{"compound": "copper(I) selenide", "space_group": "R3̄m, no. 166", "system": "cell parameters taken from Cu₂S", "measured": "unstrained Cu2Se (fluorite, Fm-3m): band gap 1.2 eV (300 K, direct, uncertain)", "method": "PBE+D3", "computed smallest direct gap [eV]": 0.577}
{"compound": "lonsdaleite silicon", "measured": "Si (diamond, Fd-3m): smallest direct gap 3.4 eV (approximate)", "method": "GW (G0W0 from PBE)", "computed smallest direct gap [eV]": 1.651}
{"compound": "ordered Cd₀.₅Zn₀.₅Se", "space_group": "P3m1, no. 156", "system": "+1.5% uniaxial deformation along [0001]", "measured": "unstrained Cd0.5Zn0.5Se (alloy, F-43m): band gap 2.1 eV (experimental value quoted from Adachi's 2009 compilation)", "method": "PBE0@PBE", "computed smallest direct gap [eV]": 2.252}
{"compound": "Zn₃CdMg₂Te₆", "space_group": "P3m1, no. 156", "method": "HSE06@PBE", "computed smallest direct gap [eV]": 1.848}
{"compound": "Ga₃ScO₆", "space_group": "Cm, no. 8", "method": "LDA", "computed smallest direct gap [eV]": 2.898}
{"compound": "ordered In₀.₂Al₀.₈N", "space_group": "R3̄m, no. 166", "system": "-2.25% biaxial (0001) strain at constant perpendicular cell length", "measured": "In0.2Al0.8N (alloy, P63mc): band gap 4.24 eV (film, along c, 300 K, spectroscopic ellipsometry)", "method": "mBJ", "computed smallest direct gap [eV]": 4.307}
{"compound": "InAlO3", "space_group": "C2/m", "method": "PBE", "computed smallest direct gap [eV]": 1.989}
{"compound": "zinc-blende gallium phosphide", "space_group": "F4̄3m, no. 216", "measured": "smallest direct gap 2.9 eV (0 K)", "method": "HSE06", "computed smallest direct gap [eV]": 2.547}
{"compound": "Sc2InGaO6", "space_group": "P-6m2", "method": "HSEsol", "computed smallest direct gap [eV]": 4.133}
{"compound": "hafnium oxide", "space_group": "Pca2₁, no. 29", "measured": "HfO2 (phase not stated): smallest direct gap 5.9 eV", "method": "PBEsol", "computed smallest direct gap [eV]": 4.557}
{"compound": "calcium zirconate", "space_group": "P3m1, no. 156", "system": "+2% biaxial (0001) strain at constant perpendicular cell length", "method": "HSE06@PBE", "computed smallest direct gap [eV]": 5.567}
{"compound": "tungsten dioxide", "system": "2D slab", "method": "PBEsol", "computed smallest direct gap [eV]": 1.955}
{"compound": "monoclinic barium bismuthate", "space_group": "C2/m, no. 12", "method": "r²SCAN", "computed smallest direct gap [eV]": 1.225}
{"compound": "Sc₂AlLaO₆", "space_group": "P3̄m1, no. 164", "method": "HSE06", "computed smallest direct gap [eV]": 4.689}
{"compound": "ordered ZnS₀.₅Se₀.₅", "space_group": "P4̄m2, no. 115", "method": "HSE06@PBE", "computed smallest direct gap [eV]": 2.679}
{"compound": "ordered AlP₀.₅As₀.₅", "space_group": "P3m1, no. 156", "system": "-0.75% biaxial strain parallel to (0001)", "method": "HSE06@PBE", "computed smallest direct gap [eV]": 2.966}
{"compound": "zirconium disulfide", "system": "2D slab, cell parameters taken from ZrSe₂", "method": "HSE06@PBE", "computed smallest direct gap [eV]": 2.228}
{"compound": "aluminum arsenate", "space_group": "I4̄, no. 82", "method": "GW (G0W0 from PBE)", "computed smallest direct gap [eV]": 7.699}
{"compound": "Pb₃GeTeSe₃", "space_group": "Cm, no. 8", "method": "HSEsol", "computed smallest direct gap [eV]": 0.540}
{"compound": "ordered Ge₀.₅Si₀.₅O₂", "space_group": "I4̄, no. 82", "system": "+2.4% biaxial strain parallel to (110)", "method": "PBEsol", "computed smallest direct gap [eV]": 4.663}
{"compound": "TaYBr₇Cl", "space_group": "P1, no. 1", "system": "-2.4% biaxial strain parallel to (100)", "method": "LDA", "computed smallest direct gap [eV]": 1.479}
{"compound": "W₂GaCuO₈", "space_group": "P2, no. 3", "system": "+1.5% biaxial (100) strain at constant perpendicular cell length", "method": "PBE", "computed smallest direct gap [eV]": 0.507}
{"compound": "AlNaSi₂O₆ jadeite", "system": "+1.5% biaxial strain parallel to (001)", "method": "HSE06@PBE", "computed smallest direct gap [eV]": 7.235}
{"compound": "ordered AlP₀.₅Sb₀.₅", "space_group": "R3m, no. 160", "system": "+1.6% biaxial strain parallel to (0001)", "method": "HSE06", "computed smallest direct gap [eV]": 1.026}